Simulation summary

crystal, symmetry, case, lab value, method, remark, result
rutile-type tungsten(IV) oxide, -, "+2.4% biaxial strain in the (001) plane, other dimensions held", -, DFT (LDA), doubtful, N(E) within ~0.2 eV of E_F 0.240 states/eV per atom
L12 trinickel aluminide, -, -, "ordered moment 0.075 μB (cubic Cu3Au type (L1_2), for Ni, magnetisation)", DFT (r2SCAN), -, N(E) within ~0.2 eV of E_F 0.563 states/eV per atom; mean Fermi velocity ⟨v_F⟩ 3.159 10⁵ m/s; degree of spin polarisation around E_F -61.55 %; largest single-site spin moment (m_max) 0.382 μB
NiTiGe2Si2, "C2, no. 5", at 5 GPa, -, DFT (LDA), -, N(E) within ~0.2 eV of E_F 0.527 states/eV per atom
VScSr2O6, "P4/mmm, no. 123", -, -, DFT (r2SCAN), -, N(E) within ~0.2 eV of E_F 0.113 states/eV per atom
Re2CsP2, "I4/mmm, no. 139", -, -, WC, -, N(E) within ~0.2 eV of E_F 0.723 states/eV per atom
YRu2P2, I4/mmm, -, -, DFT (PBE), -, "N(E) within ~0.2 eV of E_F 0.391 states/eV per atom; unscreened plasma energy averaged over polarisation directions 4.156 eV; Drude plasma frequency for light polarized in the basal plane 3.571 eV; Drude plasma frequency for light polarized along c 5.129 eV; orientationally averaged ρλ figure of merit 16.36 10⁻¹⁶ Ω m²; bulk resistivity × MFP, basal plane 20.38 10⁻¹⁶ Ω m²"
In2Ni3Cu, "P-6m2, no. 187", +0.5% biaxial strain in the (0001) plane, -, DFT (PBE), -, N(E) within ~0.2 eV of E_F 0.486 states/eV per atom
MoZrN2, "P-6m2, no. 187", -, -, DFT (PBE), -, N(E) within ~0.2 eV of E_F 0.513 states/eV per atom; mean Fermi velocity ⟨v_F⟩ 2.518 10⁵ m/s; unscreened plasma energy averaged over polarisation directions 3.222 eV; Drude plasma frequency for light polarized in the basal plane 3.396 eV; Drude plasma frequency for light polarized along c 2.844 eV; orientationally averaged ρλ figure of merit 14.60 10⁻¹⁶ Ω m²
PtTl2, I4/mcm, -, -, DFT (PBE), doubtful, N(E) within ~0.2 eV of E_F 0.367 states/eV per atom
CuFe, P-6m2, -, "Fe0.5Cu0.5 (alloy, Fm-3m): ordered moment 2.35 μB (for Fe, low-temperature saturation magnetization)", DFT (PBE), -, N(E) within ~0.2 eV of E_F 0.774 states/eV per atom; mean Fermi velocity ⟨v_F⟩ 3.773 10⁵ m/s; degree of spin polarisation around E_F -45.80 %; largest single-site spin moment (m_max) 2.451 μB
In6LaLi, "P4/mmm, no. 123", -, -, DFT (PBEsol), -, N(E) within ~0.2 eV of E_F 0.496 states/eV per atom; Voigt–Reuss–Hill shear modulus 22.60 GPa; Young's modulus E in the Hill approximation 58.89 GPa; C11 73.41 GPa; C12 35.76 GPa; C13 39.63 GPa
MoP, P-6m2, -1.5% biaxial strain in the (0001) plane, -, PBE+D2, -, N(E) within ~0.2 eV of E_F 0.368 states/eV per atom; mean Fermi velocity ⟨v_F⟩ 6.491 10⁵ m/s; E_strained − E_unstrained 8.185 meV/atom; mean in-plane stress σ_∥ (positive = tensile) -6.187 GPa
HfIn2CdO6, "P-6m2, no. 187", -, -, DFT (LDA), -, N(E) within ~0.2 eV of E_F 0.113 states/eV per atom
VZrHfN3, "P3m1, no. 156", -, -, DFT (PBEsol), doubtful, N(E) within ~0.2 eV of E_F 0.499 states/eV per atom
C3Si5, "Amm2, no. 38", -, -, DFT (PBE), -, N(E) within ~0.2 eV of E_F 0.242 states/eV per atom
CuMgSrAs2, "P3m1, no. 156", on the lattice of SrMgCuSb2, -, RPBE, -, N(E) within ~0.2 eV of E_F 0.608 states/eV per atom